Simulation summary

| formula | symmetry | case | method | remark | result | experiment |
|---|---|---|---|---|---|---|
| V₂Ni₅Pd intermetallic | I4/mmm, #139 | - | r²SCAN | - | magnetic moment 0.3 μB/atom | - |
| Cd3STe2 | Imm2 | - | LDA | - | calculated direct band gap 0.312 eV | - |
| Cd3Hg3S2Se4 | P3m1 | - | HSE06 | - | calculated direct band gap 0.615 eV; hole eff. mass (directional harmonic avg.) 0.188 m_0 | - |
| Al₄Ba₂Ga₃InSr₂ | I4mm, #107 | - | PET-OMat-S (machine-learned potential) | - | V/N 28 Å^3/atom | - |
| As₂GaIn₄P₃ | Imm2, #44 | - | GW (G0W0@r2SCAN) | - | calculated direct band gap 0.971 eV | - |
| AsIn₆NP₄ | P3m1, #156 | at 2 GPa | r²SCAN | - | calculated VBM–CBM gap 0.0 eV | - |
| AsSeSn₂ | R3̄m, #166 | - | SevenNet-0 (machine-learned potential) | without LO-TO splitting | highest Γ-point phonon frequency 127 cm^-1 | - |
| copper monoxide | P4₂/mmc, #131 | -2.4% [100] uniaxial strain | LDA | - | V/N 10 Å^3/atom | unstrained CuO (C2/c): volume 10.13 Å³/atom (diffraction) |
| Li2MgGa | Fm-3m | - | PBEsol | - | elastic stiffness coefficient c44 46.35 GPa; intraband plasma frequency ωp (isotropic average) 6.683 eV; product of resistivity and electron mean free path, averaged over directions 10.60 10⁻¹⁶ Ω m²; VRH Poisson's ratio 0.224 | - |
| SnH4 | C2/c | at 1 GPa | rVV10 | without LO-TO splitting | highest Γ-point phonon frequency 1879 cm^-1 | - |
| CF₂Sc₂ | R3̄m, #166 | under biaxial strain of +0.75% in the (0001) plane | r2SCAN+D3(BJ) | - | V/N 13 Å^3/atom | - |
| ZnMoN2 | P63/mmc | - | PET-MAD-S 1.6 (machine-learned potential) | without LO-TO splitting | highest Γ-point phonon frequency 746 cm^-1 | - |
| GeLa₂Ru₂Si | P4mm, #99 | - | optB88-vdW | - | ΔEf -0.7 eV per atom | - |
| A15 AuNb₃ | - | under biaxial strain of +3% in the (111) plane | PBEsol | - | DOS within ~0.2 eV of EF 1.357 states/eV per atom; E(ε) − E(0) 19.77 meV per atom; average in-plane stress (tensile positive) 6.058 GPa | - |
| V2Nb3N5 | P-6m2 | - | r²SCAN | - | DOS within ~0.2 eV of EF 0.125 states/eV per atom | - |
| niobium vanadium fluoride (NbVF₆) | I4/mmm, #139 | - | PBEsol | - | V/N 16 Å^3/atom | - |
| titanium zirconium vanadium silicide (TiZrV₂Si₂) | I4mm, #107 | - | MACE-MPA-0 (machine-learned potential) | - | elastic stiffness coefficient c44 88.64 GPa; VRH Poisson's ratio 0.265 | - |
| lanthanum platinum nickel silicide (LaPtNiSi) | R3m, #160 | - | PET-OMat-S (machine-learned potential) | - | K0 106 GPa | - |
| strontium lead sulfide (Sr₃PbS₄) | Pm3̄m, #221 | - | LDA | - | ΘD (elastic) 303.1 K | - |
| InSSb₃Te₅ | Pm, #6 | at the lattice parameters of BiSb₃STe₅ | r2SCAN+D3(BJ) | - | minimum optical phonon frequency ω_min at the Γ point (imaginary modes negative) 32.27 cm^-1 | - |
| strontium gold copper germanide (SrAuCuGe₂) | I4̄m2, #119 | - | PBEsol | without LO-TO splitting | highest Γ-point phonon frequency 216 cm^-1 | - |
| CaMg2Se3 | Immm | - | HSEsol | - | calculated direct band gap 3.133 eV | - |
| hafnium zirconium nitride (Hf₂Zr₂N₃) | I4/mmm, #139 | - | HSE06 | doubtful: it includes the strain energy of another functional's geometry | ΔEf -1.6 eV per atom | - |
| Zr₂AgGa intermetallic | P4/mmm, #123 | - | HSE06 | - | calculated VBM–CBM gap 0.0 eV | - |